Calculations on VCrPt6 [P4/mmm] with r2SCAN+SOC yield a calculated VBM–CBM gap of 0.00 eV.
Calculations on NaCaLuF6 [#143] with hybrid DFT (HSE06) yield a calculated VBM–CBM gap of 9.80 eV.
With HSEsol, we obtain for TiV4Nb [#216] a calculated VBM–CBM gap of 0.00 eV.
Calculations on W2Sn3S6Se4 [P3m1] with hybrid DFT (HSE06) yield a calculated VBM–CBM gap of 0.00 eV.
Calculations on InGa3Al2As2Sb4 [P1] (P1 order with 50% unlike pairs) with PBE0 yield a calculated VBM–CBM gap of 1.58 eV.
With GW (G0W0 from PBE), we obtain for ordered Mg0.5Zn0.5O [#122] (+0.75% biaxial strain in the (001) plane) a calculated VBM–CBM gap of 3.76 eV. In experiments on Mg0.5Zn0.5O (alloy), the band gap is 4.5 eV (film, metastable solid solution).
Calculations on MnPt3Ni4 [#123] (-0.5% biaxial strain in the (001) plane) with HSE12s (remark: not the ground state) yield a calculated VBM–CBM gap of 0.00 eV.
With MS-PBEl, we obtain for Ca3GeO [#74] (+1.5% uniaxial strain along [010]) a calculated VBM–CBM gap of 0.28 eV. Experimentally, Ca3GeO (Imma) has an optical gap of 0.8 eV (from a Tauc plot for a direct gap, at room temperature, by diffuse reflectance, on a pressed powder).
With hybrid DFT (HSE06), we obtain for Pb2SeBr2 [R-3m] (-3.6% uniaxial strain along [1-100]) a calculated VBM–CBM gap of 2.02 eV.
Calculations on TaPt2Se3Te3 [#8] (at 4 GPa) with optB88-vdW yield a calculated VBM–CBM gap of 0.00 eV.
Calculations on K2Au2ZrTe4 [#21] with r2SCANh yield a calculated VBM–CBM gap of 1.17 eV.
Calculations on Na2PbBr4 [#12] with rev-vdW-DF2 yield a calculated VBM–CBM gap of 2.80 eV.